{"formula": "Hg3S2Se", "sg": "P-3m1", "case": "on the lattice of Pb3S2Se", "xc": "PET-OMAD-S (machine-learned potential)", "lowest zone-center optical phonon frequency (negative if imaginary) [cm⁻¹]": -154.6}
{"formula": "WMoS2Te2", "sg": "P-6m2", "xc": "LDA", "lowest zone-center optical phonon frequency (negative if imaginary) [cm⁻¹]": 34.70}
{"formula": "Zr3CN", "sg": "R3c", "xc": "LDA", "lowest zone-center optical phonon frequency (negative if imaginary) [cm⁻¹]": 135.5}
{"formula": "SnSi3C4", "sg": "P-43m", "case": "-1% biaxial strain in the (111) plane", "xc": "PBEsol", "lowest zone-center optical phonon frequency (negative if imaginary) [cm⁻¹]": 217.3, "average ε_∞": 7.978, "long-wavelength refractive index n_∞ averaged over polarisation directions": 2.825}
{"formula": "RbNaO8I2", "sg": "R3m", "xc": "MACE-MPA-0+D3(BJ) (machine-learned potential)", "remark": "doubtful: it relaxed to a cell whose proportions differ from the given one's by over 8%", "lowest zone-center optical phonon frequency (negative if imaginary) [cm⁻¹]": -85.41}
{"formula": "ordered Si0.5Ge0.5", "sg": "P3m1", "case": "+3.6% uniaxial strain along [11-20], other dimensions held", "xc": "Tersoff (force field)", "lowest zone-center optical phonon frequency (negative if imaginary) [cm⁻¹]": 76.34}
{"formula": "PbSi4C5", "sg": "R3m", "case": "-3.6% biaxial strain in the (0001) plane, other dimensions held", "xc": "PBE", "lowest zone-center optical phonon frequency (negative if imaginary) [cm⁻¹]": 70.97}
{"formula": "MoS2", "case": "sheet, +0.5% uniaxial strain in its plane, at right angles to a shortest lattice vector", "xc": "non-SCC DFTB+LJ (tight binding)", "lowest zone-center optical phonon frequency (negative if imaginary) [cm⁻¹]": 479.8}
{"formula": "Mn6ZnAlC2", "sg": "P4/mmm", "xc": "MACE-MPA-0 (machine-learned potential)", "lowest zone-center optical phonon frequency (negative if imaginary) [cm⁻¹]": 119.7}
{"formula": "Ga2PAs", "sg": "R3m", "case": "on the lattice of In2PAs", "xc": "PBE+D3", "lowest zone-center optical phonon frequency (negative if imaginary) [cm⁻¹]": 81.85}
{"formula": "NbSiC2", "sg": "P3m1", "xc": "PET-OMat-S (machine-learned potential)", "lowest zone-center optical phonon frequency (negative if imaginary) [cm⁻¹]": 44.18}
{"formula": "hexagonal CdTe", "case": "at 1.5 GPa", "xc": "Stillinger-Weber (force field)", "lowest zone-center optical phonon frequency (negative if imaginary) [cm⁻¹]": 53.74}
{"formula": "CdI2-type MgI2", "xc": "r2SCAN+D3(BJ)", "lowest zone-center optical phonon frequency (negative if imaginary) [cm⁻¹]": 66.94}
{"formula": "V6FePt", "sg": "Pm-3", "xc": "SevenNet-l3i5 (machine-learned potential)", "lowest zone-center optical phonon frequency (negative if imaginary) [cm⁻¹]": 111.2}
{"formula": "ordered AlP0.5As0.5", "sg": "R3m", "case": "+3.6% biaxial strain in the (0001) plane", "xc": "PBEsol", "lowest zone-center optical phonon frequency (negative if imaginary) [cm⁻¹]": 88.19, "average ε_∞": 9.210}
{"formula": "BiCuSeO", "sg": "P4/nmm", "case": "at 16 GPa", "xc": "PBE", "lowest zone-center optical phonon frequency (negative if imaginary) [cm⁻¹]": 71.58}
{"formula": "InGa2PBi2", "sg": "I-4m2", "xc": "PET-MAD-S 1.6 (machine-learned potential)", "lowest zone-center optical phonon frequency (negative if imaginary) [cm⁻¹]": 30.89}
{"formula": "Hf2SnGeO8", "sg": "Cmmm", "case": "+1% biaxial strain in the (001) plane, other dimensions held", "xc": "PBEsol", "lowest zone-center optical phonon frequency (negative if imaginary) [cm⁻¹]": 87.39, "average ε_∞": 4.650, "long-wavelength refractive index n_∞ averaged over polarisation directions": 2.156}
{"formula": "In3PAs2", "sg": "P3m1", "xc": "GFN1-xTB (tight binding)", "lowest zone-center optical phonon frequency (negative if imaginary) [cm⁻¹]": 19.37}
{"formula": "ZrC", "sg": "P6_3mc", "xc": "PBEsol", "lowest zone-center optical phonon frequency (negative if imaginary) [cm⁻¹]": 92.43}
{"formula": "Nb3Al3C5", "sg": "P6_3/mmc", "xc": "PBEsol", "lowest zone-center optical phonon frequency (negative if imaginary) [cm⁻¹]": 57.35}
{"formula": "C", "sg": "Fd-3m", "case": "-2% biaxial strain in the (001) plane", "xc": "AIREBO (force field)", "lowest zone-center optical phonon frequency (negative if imaginary) [cm⁻¹]": 1580}
{"formula": "hcp Mg", "sg": "P6_3/mmc", "case": "at 2 GPa", "xc": "SCAN", "lowest zone-center optical phonon frequency (negative if imaginary) [cm⁻¹]": 137.0}
{"formula": "InGaAs2", "sg": "P3m1", "case": "+1.6% biaxial strain in the (0001) plane", "xc": "PBEsol", "lowest zone-center optical phonon frequency (negative if imaginary) [cm⁻¹]": 36.09}
{"formula": "Ga5AlN6", "sg": "Cm", "xc": "PET-OMAD-S (machine-learned potential)", "lowest zone-center optical phonon frequency (negative if imaginary) [cm⁻¹]": 135.0}
{"formula": "Na2PtI6", "sg": "Fm-3m", "xc": "PBEsol", "lowest zone-center optical phonon frequency (negative if imaginary) [cm⁻¹]": -71.64}
{"formula": "Mg3S2Se", "sg": "I4/mmm", "xc": "PBEsol", "lowest zone-center optical phonon frequency (negative if imaginary) [cm⁻¹]": 89.66}
{"formula": "ScN", "sg": "P63mc", "case": "on the lattice of GaN", "xc": "PBE", "lowest zone-center optical phonon frequency (negative if imaginary) [cm⁻¹]": 129.9, "average ε_∞": 6.724, "long-wavelength refractive index n_∞ averaged over polarisation directions": 2.593, "n_e − n_o": 0.054, "experiment": "ScN (Fm-3m): electronic permittivity = 8.3 (film, spectroscopic ellipsometry); unstrained ScN (Fm-3m): refractive index = 2.46"}
{"formula": "NaLaZr2O6", "sg": "Cm", "xc": "MACE-MPA-0+D3(BJ) (machine-learned potential)", "lowest zone-center optical phonon frequency (negative if imaginary) [cm⁻¹]": -42.25}
{"formula": "Bi2Se2Te", "case": "sheet, -0.8% biaxial strain in its plane", "xc": "CHGNet 0.3.0 (machine-learned potential)", "lowest zone-center optical phonon frequency (negative if imaginary) [cm⁻¹]": 11.06}
{"formula": "SnSi3CGe3", "sg": "Pmm2", "xc": "GFN1-xTB (tight binding)", "lowest zone-center optical phonon frequency (negative if imaginary) [cm⁻¹]": 47.45}
{"formula": "Zn7S4Se3", "sg": "R3m", "xc": "Stillinger-Weber (force field)", "lowest zone-center optical phonon frequency (negative if imaginary) [cm⁻¹]": 33.56}